{"compound": "AuHg2Te2F", "space_group": "P21", "method": "an optimally tuned hybrid (PBE-based, with a spin-orbit correction)", "computed Eg^dir − Eg (optimally tuned hybrid) [eV]": 0.00}
{"compound": "HfNiP", "space_group": "P63/mmc", "method": "r2SCAN", "modulus of rigidity [GPa]": 104, "Young's modulus [GPa]": 265}
{"compound": "MnAlF5", "space_group": "Cmcm", "system": "double counting: following, kelvin: 600", "method": "PBEsol+DMFT at 600 K", "magnetic-ion character at the poorer band edge in DMFT, set to 0 if gapless or if a wide band determines the gap [%]": 79, "DMFT lasting moment m averaged over the Mn sites [μ_B]": 4.9}
{"compound": "TiCs2Cl4", "space_group": "Cmcm", "method": "HSE06", "formation energy from the elements [eV/atom]": -2.01}
{"compound": "MnBiS2Cl", "space_group": "Pnma", "experimental value": "volume 22.68 Å³/atom (diffraction)", "method": "r2SCAN", "V/N [Å3/atom]": 22.6}
{"compound": "CuAc2CsSe4", "space_group": "Cmcm", "method": "HSE06", "computed direct gap Eg^dir [eV]": 2.06}
{"compound": "MgLa2Sb4", "space_group": "P4/nmm", "method": "r2SCAN", "formation energy from the elements [eV/atom]": -0.92}
{"compound": "ordered Na0.2Li0.8Cl", "space_group": "C2/m", "method": "r2SCAN", "crystal density [g/cm3]": 2.12, "E_compound − E_competing phases [meV per atom]": 12, "crystal binding energy relative to isolated atoms [eV/atom]": 3.45}